Simulation summary

PET-OMat-S (machine-learned potential) predicts that a neutral Mg-on-Zn antisite in MgZnO2 (R-3m) (28-atom cell, from the pure elements) has an E_form of -2.85 eV.

SevenNet-0 (machine-learned potential) gives a neutral N vacancy (site 3 of 4) in ZnIn6GeN8 (P3m1) (32-atom cell, from the pure elements) an E_form of 0.95 eV.

PBE+D3(BJ) gives a sheet of 1T-HfS2 (P-3m1) (5 layers) a conduction band minimum below the vacuum level of 5.23 eV.

rev-vdW-DF2 predicts that the (10-11) surface of Ga3Ge2 (R-3m) (10.5 Å film) (remark: doubtful: it includes the strain energy of another functional's geometry) has a surface energy per unit area of 0.52 J m-2.

r2SCAN gives monoclinic In5Al2GaP3Sb5 (Pm, #6) a ρ of 4.977 g/cm3, a mean nearest-neighbour (NN) spacing of 2.575 Å, a lattice constant a of 7.536 Å, a cell parameter along the b axis of 4.354 Å, a c-axis lattice parameter of 14.44 Å and a conventional-cell β of 99.84 deg.

r2SCAN gives a neutral Si vacancy (site 6 of 7) in GeSi11 (Pmm2) (24-atom cell) (remark: doubtful: the moment doesn't fit the electron count, so bands are partly filled on this k-mesh) a net spin magnetic moment per cell of 0.508 μB and a maximum local spin moment of 0.055 μB.

In experiments on the (111) surface of Rh (Fm-3m), the work function is 5.46 eV (single crystal, (111) face, recommended value from a review of measurements). r2SCAN gives a (111)-oriented face-centered cubic Rh surface (8.9 Å film) an E_vac − E_F of 5.09 eV.

PBE gives the (001) surface of wulfenite (PbMoO4) (I41/a) (6.0 Å film) an ionization energy of 6.88 eV.

r2SCAN predicts that Ti2NbN3 (Pmmm) has an average DOS within approximately ±0.4 eV of the Fermi level of 0.427 states/eV per atom.

LDA predicts that cubic NbV (Pm-3m, #221) has an average DOS within approximately ±0.4 eV of the Fermi level of 1.540 states/eV per atom.

When VPt3 (I4/mmm) is measured, a = 3.861, c = 7.824 Å (diffraction). PBEsol gives D022 VPt3 (I4/mmm) a lattice constant a of 3.842 Å, a c-axis lattice parameter of 7.824 Å, a ρ of 18.29 g/cm3, a mean nearest-neighbour (NN) spacing of 2.717 Å and a minimum distance between any two atoms of 2.717 Å.

revPBE gives a (110)-oriented cubic NiCoAl surface (F-43m, #216) (9.7 Å film) an E_vac − E_F of 4.43 eV.

r2SCAN gives orthorhombic ZrRuO4 (Cmmm, #65) a maximum local spin moment of 1.149 μB.

PBE predicts that a (010)-oriented monoclinic LiSbSe2 surface (P21/m, #11) (8.6 Å film) has a conduction band minimum below the vacuum level of 4.53 eV.

PBEsol predicts that orthorhombic Ga3As2N (Cmc21, #36) has an average distance between As and its 4 nearest neighbours of 2.446 Å.

PBEsol gives orthorhombic Pt2GeSi (Pmn21, #31) an average DOS within approximately ±0.2 eV of the Fermi level of 0.243 states/eV per atom.

PBEsol gives a neutral silicon monovacancy (V_Si) (site 2 of 3) in triclinic Zn4Si3GeN8 (P1, #1) (32-atom cell) (remark: doubtful: the moment doesn't fit the electron count, so bands are partly filled on this k-mesh) a calculated width of the largest electronic gap close to E_F of 2.085 eV and a calculated HOMO-LUMO energy gap ΔE_HL of 0.000 eV.

PBEsol gives a (110)-oriented cubic LaH3 surface (7.8 Å film) a geometric slab thickness excluding atomic radii of 6.257 Å and a minimum distance between any two atoms of 2.255 Å.

PBEsol predicts that a molybdenum atom occupying a hafnium lattice site (Mo_Hf) in tetragonal HfZrTi2N4 (I4/mmm, #139) (1 in 4) has an average DOS within approximately ±0.4 eV of the Fermi level of 0.402 states/eV per atom.

PBE predicts that a (10-10)-oriented trigonal Li3Sc2AlAs3I3 surface (P31m, #157) (6.0 Å film) has a mean nearest-neighbour (NN) spacing of 2.618 Å, a geometric slab thickness excluding atomic radii of 5.327 Å and a minimum distance between any two atoms of 2.406 Å.

WC gives monoclinic NiCdSb4 (P21/c, #14) an average DOS within approximately ±0.4 eV of the Fermi level of 0.522 states/eV per atom.

PBEsol predicts that monoclinic ScIn3Al2N6 (Cm, #8) has an electron band mass of 0.20 m_e.

PBE gives rhombohedral Al5P3As2 (R3m, #160) a directionally averaged hole effective mass (harmonic mean) of 0.301 m_e, a G_H of 44.06 GPa, an E_Hill of 110.8 GPa, an elastic stiffness coefficient c11 of 143.1 GPa and an elastic stiffness coefficient c12 of 47.14 GPa.

PBE+D3 predicts that a neutral lutetium monovacancy (V_Lu) in AlB2-type LuSi2 (36-atom cell) has an average DOS within approximately ±0.4 eV of the Fermi level of 0.468 states/eV per atom.